DFT results

[hybrid DFT (HSE06)] LiZnN in I-4: calculated lowest direct bandgap = 1.82 eV [experiment: LiZnN (F-43m): band gap = 1.91 eV (at an unstated temperature)]
[hybrid DFT (HSE06)] ordered Rb0.5Na2.5As in R-3m: calculated lowest direct bandgap = 0.55 eV
[hybrid DFT (HSE06)] Rb3BP2 in C2/c: calculated lowest direct bandgap = 2.57 eV
[hybrid DFT (HSE06)] ordered Sn0.5Ge0.5S in P6_3mc: calculated lowest direct bandgap = 1.46 eV, calculated band gap with SOC = 0.75 eV